* ordered Mg₀.₅Zn₀.₅O (P4/nmm), (001) in-plane biaxial strain of -3%: TASK calculated VBM–CBM gap 3.49 eV [experiment: Mg0.5Zn0.5O (alloy, P63mc): band gap = 4.5 eV (film)]
* Heusler NbRu₂Al: r²SCAN+SOC N(E) within ~0.2 eV of E_F 0.045 states/eV per atom
* Sb₃AlSe₂S₂Te₂ (Cm): PET-OMat-S+D3(BJ) (machine-learned potential) Voigt–Reuss–Hill shear modulus 17.77 GPa, Hill-averaged Young's modulus 43.86 GPa, isotropic Poisson ratio (VRH) 0.234
* NiCN2 (R-3m), -4.5% biaxial strain in the (0001) plane, other dimensions held: r2SCAN maximum phonon frequency at Γ (simulation cell) 2193 cm⁻¹
* Cs₂ZrBr₅I (I4mm), (100) in-plane biaxial strain of +1.6%: rev-vdW-DF2 calculated minimum direct band gap 2.200 eV
* LaTiBN (P4/nmm): r²SCAN+rVV10 N(E) within ~0.2 eV of E_F 0.481 states/eV per atom, electron spin polarization in an energy window around E_F -23.19 %, maximum local spin moment 1.036 μB
* MgAl2Te4 (R-3m): BEEF-vdW directionally averaged hole effective mass (harmonic mean) 1.042 m_e, Voigt–Reuss–Hill shear modulus 6.57 GPa, Hill-averaged Young's modulus 17.56 GPa, elastic stiffness coefficient c11 59.25 GPa, elastic stiffness coefficient c12 21.61 GPa
* NiAlSb (F4̄3m): HISS bulk modulus B_0 124 GPa
* Mg3Nb2O8 (R-3m): r2SCAN ε_s 8.4
* CoFe₈ (I4/mmm): PBEsol lowest Γ-point phonon frequency excluding acoustic modes (imaginary reported as negative) 201.6 cm⁻¹
* ScAg₂In₄ (P4/mmm): HSE06 calculated VBM–CBM gap 0.00 eV
* Ba₂In₂O₅ (C2/m): SevenNet-l3i5 (machine-learned potential) (remark: without LO-TO splitting) highest-frequency Γ mode without LO–TO splitting 538 cm⁻¹
* Ga₂AlBSb₄ (P3m1), ε_biax = +2% in the (0001) plane, all other strains zero: MACE-MPA-0 (machine-learned potential) (remark: without LO-TO splitting) highest-frequency Γ mode without LO–TO splitting 436 cm⁻¹
* RhAs (P63/mmc), on the lattice of RhSb: r2SCAN (remark: without LO-TO splitting) highest-frequency Γ mode without LO–TO splitting 162 cm⁻¹
* LaLuTa₂O₈ (C2): mTASK directionally averaged hole effective mass (harmonic mean) 1.840 m_e
* B20 MnSi (P2₁3): TPSS total magnetic moment per atom 0.50 μB/atom [experiment: saturation moment per atom = 0.2 μB (B20, spontaneous moment per Mn; helimagnetic in zero field)]